Calculated properties

Q: What does HSE give for W5Nb3 in P-4m2?
A: The E_form is 0.18 eV/atom.

Task: estimate the HSE result for trigonal Y3PBi2 in P-3m1.
Answer: DOS within ~0.2 eV of EF 0.145 states/eV per atom, arithmetic mean of the Voigt and Reuss shear moduli 41.14 GPa, Young's modulus (Voigt–Reuss–Hill average) 102.6 GPa, C11 115.6 GPa, C12 36.32 GPa and C13 48.29 GPa

Q: What does DFT-LDA give for trigonal TiTa2V3N6 in P3m1?
A: The E_form is -1.83 eV/atom.

Q: What does EAM (force field) give for orthorhombic CoAu5 in Cmmm (remark: not the ground state; doubtful: it relaxed to a cell whose proportions differ from the given one's by over 8%)?
A: The lowest zone-center optical phonon frequency (negative if imaginary) is 70.15 cm-1.

Q: What does GGA-PBEsol give for rhombohedral Ga4BP4Sb in R3m (under 6 GPa pressure)?
A: The DOS within ~0.2 eV of EF is 0.121 states/eV per atom.

Task: estimate the GGA-PBEsol result for tetragonal CaLiSb in I4/mmm.
Answer: DOS within ~0.2 eV of EF 0.277 states/eV per atom, arithmetic mean of the Voigt and Reuss shear moduli 21.65 GPa, Young's modulus (Voigt–Reuss–Hill average) 54.25 GPa, C11 69.09 GPa, C12 31.99 GPa and C13 12.40 GPa

Task: estimate the mTASK result for triclinic Nb2O2IBr3 in P1 (+3% strain applied along the [010] axis).
Answer: calculated Eg (direct) 1.504 eV

Task: estimate the HSE result for monoclinic MgCdZn2Te3Se in Cm.
Answer: calculated energy gap 2.07 eV

Task: estimate the r²SCAN result for tetragonal Hf2Ti2O in P4/mmm (constrained to the Hf2Zr2O lattice) (remark: without LO-TO splitting).
Answer: top zone-centre optical mode 407 cm-1

Task: estimate the HSEsol result for MnP-type WP in Pnma (-1% strain applied along the [100] axis).
Answer: calculated energy gap 0.00 eV
In experiments on unstrained WP (Pnma), the band gap is 0 eV (a metal, no gap).

Task: estimate the rev-vdW-DF2 result for trigonal SnPbGe2 in P3m1 (remark: without LO-TO splitting).
Answer: top zone-centre optical mode 202 cm-1

Q: What does HSE give for monoclinic LuYO3 in P21/m?
A: The calculated energy gap is 3.94 eV.